SnY₂Se₄ in C2/m by DFT-HSE06 → calculated band gap 1.31 eV
orthorhombic gadolinium scandate, uniaxial [001] strain of -1% by DFT-r2SCAN → calculated band gap 4.47 eV
AuNi₂Pt₃ in P4/mmm, pressure: 5 GPa by DFT-r2SCAN → calculated band gap 0.00 eV
ScGaN2 in Amm2, on the lattice of ScInN2 by PBE0 → calculated band gap 1.75 eV
AsP₃O₄F₄ in P1 by DD-PBE0+SOC → calculated band gap 7.03 eV
Zn₂Pt in P3̄m1, in the unit cell of PtAu₂ by PBEsol+SOC → calculated band gap 0.00 eV
SrAl2C2 in P-3m1 by TASK → calculated band gap 1.09 eV
ordered GaTe₀.₁₂₅Se₀.₈₇₅ in P3m1 by PBEsol+D3 → calculated band gap 0.62 eV
Sn₃SeS₅ in P3m1, +1.5% equibiaxial strain in (0001), other strain components zero by evGW0@r2SCAN → calculated band gap 1.99 eV
Sn₂Si₃C₄Ge in P3m1, uniaxial [112̄0] strain of +0.5% by LAK → calculated band gap 0.00 eV
ordered Cd₀.₈Hg₀.₂Se in R3m by DFT-HSE06 → calculated band gap 0.94 eV
GaCuAg₂F₆ in C2/m by DFT-HSE06 → calculated band gap 2.77 eV
Pb2SeTe in R-3m, +1.5% biaxial strain in the (0001) plane by HISS+SOC (remark: doubtful: the gap is so narrow that the bands may be crossed or inverted) → calculated band gap 0.14 eV [observed: unstrained PbSe0.5Te0.5 (alloy, Fm-3m): band gap 0.3 eV (300 K, optical gap)]
BeTe in P-3m1 by DFT (LDA) → calculated band gap 1.75 eV [observed: BeTe (F-43m): band gap 2.8 eV (indirect)]
WOCl₄ (tungsten oxytetrachloride) in I4, biaxial ε∥ = -1%, (001) plane by HSEsol → calculated band gap 2.85 eV
Mo₄Cr in R3̄m by HISS → calculated band gap 0.00 eV
CuAcOTe in P4/nmm, biaxial ε∥ = +2%, (001) plane by r2SCAN+D4 → calculated band gap 1.32 eV
PbZnF₆ in R3̄, uniaxial [11̄00] strain of +3% by QSGW → calculated band gap 7.66 eV
GaCl₂I in P1̄ by HSE06+D3 → calculated band gap 4.45 eV
Au₃Na₂KP₂ in R3̄m by DFT-HSE06 → calculated band gap 0.90 eV
ordered Sn₀.₂₅Si₀.₇₅ in Pmmn, biaxial ε∥ = -1.5%, (010) plane by GW (G0W0 from r2SCAN) → calculated band gap 0.76 eV
InLu₃N in Pm3̄m, in the unit cell of Sc₃InN by DFT-HSE06 → calculated band gap 0.00 eV
ordered Ga₀.₅Al₀.₅N in P3m1, +2.4% equibiaxial strain in (101̄0), other strain components zero by LC-ωPBE → calculated band gap 9.09 eV
PbSnSi₂Te₆ in P312 by DFT (LDA) → calculated band gap 0.00 eV